Simulation summary

| crystal | space group | system | method | remark | result | expt. |
|---|---|---|---|---|---|---|
| SnPb2SiO8 | Cmmm, no. 65 | - | GW (G₀W₀@r2SCAN) | - | calculated smallest direct gap 0.581 eV | - |
| Sc3ZnO | P63/m, no. 176 | - | HSE | - | average DOS within approximately ±0.2 eV of the Fermi level 0.876 states/eV per atom | - |
| Au2Al2SeS3 | C2, no. 5 | using the Ag2Al2SeS3 cell parameters | HSE | - | calculated Eg 2.67 eV | - |
| In2TaNbO8 | P2, no. 3 | - | MACE-MPA-0 (machine-learned potential) | - | polycrystalline shear modulus in the Voigt-Reuss-Hill approximation 63.08 GPa; polycrystalline Young's modulus (Hill) 167.3 GPa; frequency of the highest optical mode at Γ in the computed cell 769.1 cm^-1; Voigt-Reuss-Hill Poisson ratio ν_VRH 0.326; longitudinal sound speed in the polycrystalline material 5.934 km s⁻¹; shear sound speed (polycrystalline) 3.014 km s⁻¹ | - |
| B2Al4AsSb5 | P3m1, no. 156 | - | HSE | - | conduction-band effective mass 0.11 m_0 | - |
| InMg5 | P4/mmm | - | HSE | - | bulk modulus 38 GPa | - |
| TaAu | P4/nmm, no. 129 | ε_[100] = -1.2%, uniaxial | HSE | - | volume per atom 17.5 A^3/atom | - |
| scheelite-type yttrium orthovanadate | - | - | r²SCAN | - | static dielectric constant ε0 15.6 | YVO4 (I41/amd): static permittivity = 11.03 (polycrystal, microwave TE01δ resonator) |
| half-Heusler titanium cobalt antimonide | - | -0.75% isotropic strain within the (001) plane | GGA-PBEsol | without LO-TO splitting | ω_max(Γ) 271 cm^-1 | unstrained TiCoSb (half-Heusler, F-43m): highest zone-centre phonon = 264 cm⁻¹ (300 K, Raman spectroscopy) |
| Ba2LaTaSe6 | R-3, no. 148 | - | r²SCAN | - | volume per atom 30.9 A^3/atom | - |
| Sr8BaLaZn2 | I4/mmm, no. 139 | - | MACE-MPA-0 (machine-learned potential) | - | formation energy -0.01 eV atom⁻¹ | - |
| Nb3HfCN3 | I4mm | - | HSE | - | average DOS within approximately ±0.2 eV of the Fermi level 0.386 states/eV per atom | - |